Simulation summary

We ran phonons alone in r2SCAN, at 300 K on orthorhombic ReVB2 (space group Amm2) and found that its mean free path of conduction electrons at room temperature with the r2SCAN meta-GGA is 5.2 nm. When Be2GeSiN4 (space group Pmn21) is calculated with HSE06, the formation energy is -1.00 eV per atom. We ran symmetry alone (an inversion centre) on Ta3C2 (space group P-3m1) and found that its r2SCAN mean spin splitting at EF is 0.000 meV. When orthorhombic CrNdB4 (space group Pbam) is calculated with PBEsol, the ρ is 6.52 g/cm³, the decomposition energy (negative if stable) is -1 meV/atom and the density of states at the Fermi energy is 0.03 per eV per atom. When tetragonal Cd2PI (space group I-42d) (temperature: 300) is calculated with HSE06, the HSE06 lattice thermal conductivity κ_lat in the c direction at room temperature from the phonon Boltzmann equation is 0.62 W/(m K). When tetragonal Rb5O (space group P4/mbm) is calculated with optB86b-vdW, the ρ is 2.19 g/cm³, the decomposition energy (negative if stable) is 22 meV/atom and the density of states at the Fermi energy is 0.48 per eV per atom. We ran r2SCAN on δ-AuSn (space group P63/mmc) and found that its bulk modulus is 86 GPa. When orthorhombic VO (vanadium(II) oxide) (space group Pmmn) (temperature: 300) is calculated with Boltzmann equation in the hybrid HSE06 (remark: without scattering by spins), the direction-averaged lattice thermal conductivity κ_lat at room temperature from the HSE06 phonon BTE is 58.33 W/(m K), the min. principal κL (300 K, BTE, HSE06) is 49.38 W/(m K) and the lattice thermal conductivity anisotropy ratio κ_max/κ_min at room temperature (BTE, HSE06) is 1.37. When cubic TiGaLaBaO6 (space group F-43m) is calculated with r2SCANh, the electronic part of the relative permittivity (εel) is 4.84, the lowest optical phonon frequency at Γ is -141 cm-1 and the highest Γ-point phonon frequency including LO–TO splitting is 794 cm-1. We ran HSE06 on trigonal HfCeSbO6 (space group P312) and found that its theoretical bandgap energy is 3.08 eV. We ran r2SCAN+rVV10 on the (3 1 1) surface plane of altaite (lead monotelluride) and found that its surface energy γ is 0.45 J m⁻². We ran HSE06 on orthorhombic InKSiTe4 (space group I222) and found that its theoretical bandgap energy is 1.47 eV. We ran full matrix elements in PBEsol, on HSE06's bands on tetragonal Zn2GeSiAs4 (space group I-4) (carriers: electrons) and found that its electron mobility calculated with full electron–phonon matrix elements is 1700 cm2/V·s. When La3YSb4Te4 (space group Pm) is calculated with r2SCAN+rVV10, the net spin moment is 0.00 μ_B/atom. When cubic Cs4B6Sb11 (space group F23) is calculated with HSE06, the theoretical bandgap energy is 1.09 eV. We ran r2SCAN with independent particles and HSE06's gap, at long wavelengths on Cu2GeSiHI3 (space group P3m1) and found that its IPA birefringence Δn(0) in the static limit is 0.026 and its zero-frequency IPA refractive index n(0) is 2.53. When Bi12SiO20 (space group I23) is calculated with HSE06, the cell volume per atom is 15.9 Å3/atom. Experiment gives Bi12SiO20 (I23) a volume of 15.63 Å³/atom (diffraction). We ran r2SCAN on perovskite GaErO3 and found that its bulk modulus is 208 GPa. We ran r2SCAN on trigonal CuLu2KO4 (space group P-3m1) and found that its shear modulus is 46 GPa and its modulus of elasticity is 121 GPa. When the (010) surface of Sc2GeS5 (space group Imm2) is calculated with r2SCAN, the surface energy γ is 0.17 J m⁻². We ran r2SCAN on orthorhombic SnP (tin monophosphide) (space group Cmcm) and found that its cell volume per atom is 23.1 Å3/atom. When hexagonal Al5Zr4C7 (space group P6_3/mmc) is calculated with r2SCAN+rVV10, the shear modulus is 156 GPa and the modulus of elasticity is 372 GPa. When tetragonal Au2CaSi2 (space group I4/mmm) is calculated with r2SCAN, the ρ is 8.63 g/cm³, the decomposition energy (negative if stable) is -3 meV/atom, the E_coh is 4.15 eV per atom and the density of states at the Fermi energy is 0.26 per eV per atom. When tetragonal Mn3Ag4O8 (space group P4_12_12) is calculated with r2SCAN+U, the bulk modulus is 127 GPa.